## Rb2PtH6 (space group Fm-3m)
r²SCAN results
K_0: 16 GPa

## tetragonal rubidium lanthanum lead oxide RbLaPb2O6 (space group P4/mmm)
GGA-PBE results
remark: doubtful
electronic density of states near the Fermi level (within about 0.2 eV): 0.066 states/eV per atom

## cubic strontium hafnium oxide
GGA-PBE results
Hill shear modulus: 98.41 GPa
VRH Young's modulus: 245.7 GPa
elastic constant C11: 343.7 GPa
elastic constant C12: 72.16 GPa
elastic constant C44: 79.17 GPa
measured: SrHfO3 (Pnma): Young's modulus 219.8 GPa (polycrystal); SrHfO3 (orthorhombic perovskite, Pnma): shear modulus 87.9 GPa (ceramic, 298 K, 91% dense, ultrasonic pulse-echo)

## In4PAs3 (space group Cmm2), +2.4% biaxial strain in the (100) plane
GFN1-xTB (tight binding) results
strain energy: 8.078 meV/atom
average in-plane stress (σ_xx + σ_yy)/2 (tensile > 0): 1.992 GPa

## cubic cesium potassium indium iodide Cs2KInI6 (space group Fm-3m), ε_biax = -2.4% in the (001) plane
GGA-PBEsol results
electron effective mass m*: 0.30 m_e

## orthorhombic lead strontium ruthenium oxide PbSrRu2O6 (space group Amm2)
MACE-MPA-0 (machine-learned potential) results
remark: without LO-TO splitting
highest Γ-point phonon frequency: 511 cm⁻¹

## MgSnSb2 (space group Ima2)
GGA-PBE results
D_calc: 5.809 g/cm3
average distance from each atom to its closest neighbor: 2.989 Å
lattice parameter a: 6.266 Å
b-axis lattice constant: 8.374 Å
lattice constant c: 8.423 Å
mean radius of the first coordination shell around the antimony site: 3.058 Å

## trigonal magnesium zinc oxide MgZnO2 (space group P3m1), [11-20] axis strained uniaxially by -1.6%
GGA-PBE results
remark: without LO-TO splitting
highest Γ-point phonon frequency: 521 cm⁻¹

## orthorhombic Co-Ag-Sn compound CoAgSn8 (space group C222)
GGA-PBEsol results
mean atomic volume: 23.2 Å3/atom

## HgZn5Te6 (space group Cm), -3% biaxial strain in the (100) plane
MS2 results
directional harmonic mean hole mass ⟨1/m_h*⟩⁻¹: 0.196 m_e

## trigonal GaIn2BN4 (space group P3m1)
PET-OMat-S (machine-learned potential) results
mean atomic volume: 12.5 Å3/atom

## GeTiO4 (space group Cmmm)
GW (G0W0@PBE) results
calculated minimum direct band gap: 2.883 eV

## Pb11Bi (space group Pmm2), -0.8% uniaxial strain along [001]
optB88-vdW results
remark: doubtful: the k-mesh, or the interpolation on it, may be too coarse
strain energy: 0.268 meV/atom
σ (uniaxial, tension positive): -0.392 GPa

## rhombohedral gold indium oxide AuInO2 (space group R-3m), [11-20] axis strained uniaxially by -2%
r²SCAN results
avg. transverse strain ε_T: 0.542 %

## rhombohedral tantalum niobium nitride TaNb6N7 (space group R-3), pressurized to 9 GPa
LDA results
electronic density of states near the Fermi level (within about 0.4 eV): 0.413 states/eV per atom

## monoclinic Cd4SeTe3 (space group Cm), ε_biax = +2.4% in the (100) plane
PET-OMat-S (machine-learned potential) results
strain energy: 8.116 meV/atom
average in-plane stress (σ_xx + σ_yy)/2 (tensile > 0): 1.521 GPa

## hexagonal La-Ni-Zn compound LaNi2Zn (space group P63/mmc)
GGA-PBE results
electronic density of states near the Fermi level (within about 0.4 eV): 0.666 states/eV per atom

## Ge7S3Se4 (space group R3m), R3m order with 29% unlike pairs
GGA-PBE results
calculated band gap: 0.54 eV

## HfZrTiN3 (space group P3m1), +0.75% biaxial strain in the (0001) plane
GGA-PBEsol results
lattice strain perpendicular to the (0001) planes: -0.624 %

## monoclinic Ni4SiGe3 (space group Pm)
r²SCAN results
electronic density of states near the Fermi level (within about 0.2 eV): 0.297 states/eV per atom

## indium niobium sulfide InNbS3, freestanding sheet
r²SCAN results
remark: doubtful
work function: 4.23 eV

## monoclinic hafnium zirconium nitride Hf5ZrN6 (space group P2/m), [010] axis strained by +1%, remaining dimensions unchanged
LDA results
electronic density of states near the Fermi level (within about 0.4 eV): 0.297 states/eV per atom

## cubic strontium titanium zirconium oxide Sr2TiZrO6 (space group Fm-3m)
GGA-PBEsol results
formation enthalpy: -3.32 eV atom⁻¹

## GeGa2Sb2Te7 (space group P3m1)
r2SCAN+rVV10 results
formation enthalpy: -0.14 eV atom⁻¹

## SiGe (space group I-4m2), -1.6% biaxial strain in the (001) plane
GGA-PBEsol results
frequency of the lowest Γ-point optical mode (negative values denote imaginary frequencies): 76.65 cm⁻¹

## MoSSe, freestanding sheet, +1.2% uniaxial strain along the shortest lattice vector
PET-OMAD-S (machine-learned potential) results
strain energy: 1.440 meV/atom
2D uniaxial stress σ (positive in tension): 1.313 N/m

## monoclinic Si3Ge5 (space group Pm), ε_biax = -1% in the (010) plane
PET-MAD-S 1.6 (machine-learned potential) results
mean atomic volume: 21.5 Å3/atom

## orthorhombic Ir-Ni-Cu-Al compound IrNiCu2Al4 (space group Pmmm)
GGA-PBE results
formation enthalpy: -0.49 eV atom⁻¹

## monoclinic zirconium titanium palladium silicide Zr2TiPdSi4 (space group Pm), ε_biax = +2.4% in the (010) plane
GGA-PBE results
electronic density of states near the Fermi level (within about 0.2 eV): 0.561 states/eV per atom

## tetragonal barium lead zirconium oxide Ba2PbZr3O9 (space group P4/mmm)
GGA-PBEsol results
D_calc: 6.878 g/cm3
average distance from each atom to its closest neighbor: 2.252 Å
lattice parameter a: 4.168 Å
lattice constant c: 12.50 Å
mean distance d_avg of the 6 nearest atoms from the Zr site: 2.084 Å

## rhombohedral indium aluminum selenide InAlSe3 (space group R32)
GGA-PBE results
remark: doubtful
elastic constant C44: 19.33 GPa
VRH Poisson's ratio: 0.337
aggregate compressional wave velocity V_P: 4.255 km/s
transverse sound velocity v_t of the polycrystalline aggregate: 2.111 km/s
elastic Debye temperature θ_D: 245.1 K

## cubic sodium bromide (space group Pm-3m)
PW91 results
directional harmonic mean hole mass ⟨1/m_h*⟩⁻¹: 1.013 m_e